Formula	Symmetry	System	Method	Remark	Result	measured
orthorhombic V4C3	Cmmm, no. 65	neutral vanadium vacancy (5-fold site), 28-atom cell	optB88-vdW	-	average DOS within approximately ±0.4 eV of the Fermi level 0.572 states/eV per atom	-
Ba2HfMoO6	Fm-3m	neutral Hf vacancy, 40-atom cell	OFR2	doubtful	average DOS within approximately ±0.4 eV of the Fermi level 0.168 states/eV per atom; spin polarization near EF -6.52 %; total magnetic moment per cell 1.596 μB; largest on-site spin moment 0.584 μB	-
delafossite PdCoO2	R-3m	Sb substituting for Pd, 1 in 7	r2SCAN+SOC	-	average DOS within approximately ±0.4 eV of the Fermi level 0.261 states/eV per atom	-
Ir7NiSnGe3	Cm	-	DFT (PBEsol)	-	average DOS within approximately ±0.4 eV of the Fermi level 0.626 states/eV per atom; enthalpy of mixing ΔH_mix from the C2/m end members Ir7NiGe4 and Ir7NiSn4 16.70 meV atom⁻¹	-
monoclinic Ti5VC3N3	Pm, no. 6	P-for-N substitution (next to 5 Ti and 1 V), 1 in 6	HSE06 hybrid DFT	-	average DOS within approximately ±0.4 eV of the Fermi level 0.253 states/eV per atom	-
Sn2Ge7C3	Cm	-	r2SCAN+SOC	-	average DOS within approximately ±0.4 eV of the Fermi level 0.055 states/eV per atom	-
tetragonal Hf5Co4Pd	P4/mmm, no. 123	neutral Pd-on-Hf antisite (site 1 of 3), 40-atom cell	r2SCAN meta-GGA	-	average DOS within approximately ±0.4 eV of the Fermi level 0.606 states/eV per atom; spin polarization near EF 19.67 %; largest on-site spin moment 1.454 μB	-
orthorhombic AuTlSb	Pna21, no. 33	neutral Tl vacancy (site 2 of 2), 24-atom cell	r2SCAN+SOC	-	average DOS within approximately ±0.4 eV of the Fermi level 0.308 states/eV per atom	-
cubic IrCoCuSi	F-43m, no. 216	Pd-for-Cu substitution, 1 in 8	r2SCAN meta-GGA	-	average DOS within approximately ±0.4 eV of the Fermi level 0.655 states/eV per atom	-
trigonal Nb2Pt3S6Se4	P3m1, no. 156	neutral S vacancy (site 3 of 6), 45-atom cell	vdW-DF3-opt2	-	average DOS within approximately ±0.4 eV of the Fermi level 0.387 states/eV per atom	-
hexagonal Fe7Co	P-6m2, no. 187	-	vdW-DF3-opt1	doubtful: the cells may be in different spin or electronic states, so their differences needn't come from the stated change	average DOS within approximately ±0.4 eV of the Fermi level 1.375 states/eV per atom	-
triclinic PdFe3CuNi2	P1, no. 1	-	DFT (PBEsol)	-	average DOS within approximately ±0.4 eV of the Fermi level 0.865 states/eV per atom; spin polarization near EF -51.42 %; largest on-site spin moment 2.702 μB; enthalpy of mixing ΔH_mix from the P-1 end members PdCu4Ni2 and PdFe4Ni2 -1.356 meV atom⁻¹	-
trigonal HfTiSe3Te	P3m1, no. 156	I-for-Te substitution, 1 in 4	rVV10	-	average DOS within approximately ±0.4 eV of the Fermi level 0.484 states/eV per atom	-
orthorhombic Ti2NbCo2Al3	Pmm2, no. 25	neutral Nb-on-Al antisite (next to 4 Al, 2 Nb and 6 Ti), 32-atom cell	r2SCAN+rVV10	-	average DOS within approximately ±0.4 eV of the Fermi level 0.706 states/eV per atom; spin polarization near EF 13.38 %; total magnetic moment per cell 5.785 μB; largest on-site spin moment 1.213 μB	-
cubic Mo6CuPt	Pm-3, no. 200	-	MS2	doubtful	average DOS within approximately ±0.4 eV of the Fermi level 0.917 states/eV per atom	-
tetragonal VAu6Ag	P4/mmm, no. 123	neutral Au vacancy (next to 4 Ag and 8 Au), 32-atom cell	DFT (PBEsol)	-	average DOS within approximately ±0.4 eV of the Fermi level 0.717 states/eV per atom; total magnetic moment per cell 0.000 μB; largest on-site spin moment 2.450 μB	-
beta-MoGe2	-	W-for-Ge substitution, 1 in 18	DFT (PBEsol)	-	average DOS within approximately ±0.4 eV of the Fermi level 0.368 states/eV per atom	-
monoclinic TiNbCo4	C2/m, no. 12	neutral interstitial N, 36-atom cell	r2SCAN meta-GGA	-	average DOS within approximately ±0.4 eV of the Fermi level 1.141 states/eV per atom	-
trigonal ZrTa2Pt2Se10	P3m1, no. 156	Bi-for-Pt substitution (site 2 of 2), 1 in 6	DFT-LDA	-	average DOS within approximately ±0.4 eV of the Fermi level 0.362 states/eV per atom	-
trigonal La3NiIn5	P31m, no. 157	neutral Ni-on-In antisite (9-fold site), 27-atom cell	rVV10	-	average DOS within approximately ±0.4 eV of the Fermi level 0.669 states/eV per atom	-
orthorhombic Mg2CuGa8	Cmmm, no. 65	Cd-for-Ga substitution (site 1 of 3), 1 in 24	N12	-	average DOS within approximately ±0.4 eV of the Fermi level 0.365 states/eV per atom	-
orthorhombic Zr2Ti3C4N	Immm, no. 71	-	r2SCAN meta-GGA	-	average DOS within approximately ±0.4 eV of the Fermi level 0.190 states/eV per atom; enthalpy of mixing ΔH_mix from the Immm end members Ti5C4N and Zr5C4N 70.31 meV atom⁻¹	-
tetragonal LaRu2Si2N	I4/mmm, no. 139	Ge-for-Si substitution, 10% Ge	r2SCAN+SOC	-	average DOS within approximately ±0.4 eV of the Fermi level 0.335 states/eV per atom	-
WMo3	P4/mmm	neutral W-on-Mo antisite (next to 8 Mo), 32-atom cell	DFT (PBEsol)	-	average DOS within approximately ±0.4 eV of the Fermi level 0.622 states/eV per atom	-
hexagonal Ti4ZnInO2	P-6m2, no. 187	-	DFT-LDA	-	average DOS within approximately ±0.4 eV of the Fermi level 0.685 states/eV per atom	-
orthorhombic BaEu2NiO5	Immm, no. 71	Rb-for-Ba substitution, 1 in 4	r2SCAN meta-GGA	-	average DOS within approximately ±0.4 eV of the Fermi level 0.511 states/eV per atom; spin polarization near EF 98.54 %; total magnetic moment per cell 55 μB; largest on-site spin moment 6.022 μB	-
orthorhombic Ir2NiCu2Al3	Cmm2, no. 35	Pd-for-Ni substitution, 1 in 4	r2SCAN+rVV10	-	average DOS within approximately ±0.4 eV of the Fermi level 0.450 states/eV per atom	-
hexagonal YMn6Ge6	P6/mmm, no. 191	-	DFT-LDA	-	average DOS within approximately ±0.4 eV of the Fermi level 0.699 states/eV per atom; spin polarization near EF 16.17 %; largest on-site spin moment 1.866 μB	ordered moment = 1.98 μB (for Mn, 2 K, neutron diffraction)
tetragonal Ba2AgZn3In4	P-4m2, no. 115	neutral In-on-Zn antisite (5-fold site), 30-atom cell	r2SCAN meta-GGA	-	average DOS within approximately ±0.4 eV of the Fermi level 0.483 states/eV per atom	-
CaZr2Pd9	P4/mmm	-	HISS	-	average DOS within approximately ±0.4 eV of the Fermi level 0.200 states/eV per atom	-
ScAgZn2	Fm-3m	-	r2SCAN meta-GGA	-	average DOS within approximately ±0.4 eV of the Fermi level 0.355 states/eV per atom	-
orthorhombic NbWMoCo5	Amm2, no. 38	-	r2SCAN meta-GGA	-	average DOS within approximately ±0.4 eV of the Fermi level 0.879 states/eV per atom; spin polarization near EF -8.36 %; largest on-site spin moment 1.407 μB	-